With r²SCAN, we obtain for MoCo2PtSi5 in No. 8 (on the lattice of MoCo2NiSi5) a ⟨d_NN⟩ of 2.290 Å and an avg. NN distance at the Pt site (8 neighbors) of 2.428 Å. Calculations on SrPtBr6 in No. 166 with rVV10 yield a directionally averaged hole effective mass (harmonic mean) of 1.648 mₑ. Calculations on Rb2Au2HfTe4 in C2/m with MS-B86bl (remark: doubtful: it includes the strain energy of another functional's geometry) yield an enthalpy of formation of -0.7 eV per atom. With r²SCAN, we obtain for Ba2AuCuAs2 in No. 187 (at 8 GPa) a (V − V_0)/V_0 of -10.58 %. With GGA-PBEsol, we obtain for LaCoH6 in R-3m a G_H of 50.84 GPa, a Young's modulus E in the Hill approximation of 125.0 GPa, an elastic stiffness coefficient c11 of 164.1 GPa, an elastic stiffness coefficient c12 of 41.96 GPa, an elastic stiffness coefficient c13 of 41.90 GPa and an elastic stiffness coefficient c33 of 119.9 GPa. Calculations on dimagnesium carbide in No. 225 with GGA-PBEsol yield a volume per atom of 13 Å³/atom. Calculations on Ge2SeTe in Pmn21 with DFT-LDA yield a volume per atom of 24 Å³/atom. Calculations on NbW2Ge2Si4 in No. 42 with PET-OMat-S (machine-learned potential) yield a volume per atom of 15 Å³/atom. Calculations on Mo4Ni in No. 69 with SOGGA yield an enthalpy of formation of 0.0 eV per atom. Experiment gives unstrained InGaO3 (P63/mmc) a volume of 11.42 Å³/atom (diffraction). Calculations on InGaO3 in P61 (-3% uniaxial strain along [0001]) with PET-MAD-S 1.6 (machine-learned potential) yield a volume per atom of 16 Å³/atom. Calculations on FeRh2Pt3 in No. 8 (on the lattice of FeCo2Pt3) with optPBE-vdW yield a magnetic moment of 0.4 μ_B/atom. With MACE-MPA-0 (machine-learned potential), we obtain for MgVIr4Ga2 in No. 123 a volume per atom of 14 Å³/atom. Calculations on Hf4CO in Pmmm with HSE yield a calculated electronic band gap of 0.0 eV. With HSE, we obtain for Li4ZrS4 in I-42m a volume per atom of 22 Å³/atom. Calculations on Ti2Pt3S3Se7 in P3m1 (at 3 GPa) with GFN1-xTB (tight binding) yield a DOS within ~0.4 eV of E_F of 0.952 states/eV per atom. Calculations on Mg5PdIn2 in No. 139 (-1% biaxial strain in the (001) plane) with mBEEF yield a strain energy per atom of 1.321 meV per atom and an average in-plane stress (σ_xx + σ_yy)/2 (tensile > 0) of -0.954 GPa. Calculations on Cs2NpI6 in Fm-3m with r²SCAN yield a calculated electronic band gap of 1.3 eV. Calculations on PtAuO2 in P2/m (-2% uniaxial strain along [001]) with r²SCAN yield a calculated electronic band gap of 0.0 eV. With GW (G0W0 from PBEsol), we obtain for In3Ga2AlP6 in Pm a calculated lowest direct band-gap energy E_dir of 1.749 eV. Calculations on VNi3Se4 in P-42m (+1% biaxial strain in the (001) plane) with optB88-vdW yield a DOS within ~0.2 eV of E_F of 1.061 states/eV per atom. Calculations on Ba3Ga4Ge2 in No. 12 (+1.5% biaxial strain in the (001) plane) with GGA-PBEsol yield a DOS within ~0.2 eV of E_F of 0.453 states/eV per atom, a strain energy per atom of 3.751 meV per atom and an average in-plane stress (σ_xx + σ_yy)/2 (tensile > 0) of 1.412 GPa. Calculations on Ga2In2B2AsSb5 in No. 25 (at 1.5 GPa) with r²SCAN yield a volume per atom of 25 Å³/atom. Calculations on Ca4LiSn2 in No. 166 with PET-OMat-S (machine-learned potential) yield an elastic stiffness coefficient c44 of 21.33 GPa, a Poisson's ratio ν_H in the Hill approximation of 0.224, a polycrystalline P-wave velocity of 4.359 km s⁻¹, a speed of sound (shear waves, polycrystal) of 2.600 km s⁻¹ and an elastic Debye temperature θ_D of 272.8 K. As measured, unstrained InSb (F-43m) has a volume of 33.98 Å³/atom (diffraction). With r²SCAN, we obtain for indium antimonide in No. 63 (-1% biaxial strain in the (100) plane) a volume per atom of 28 Å³/atom.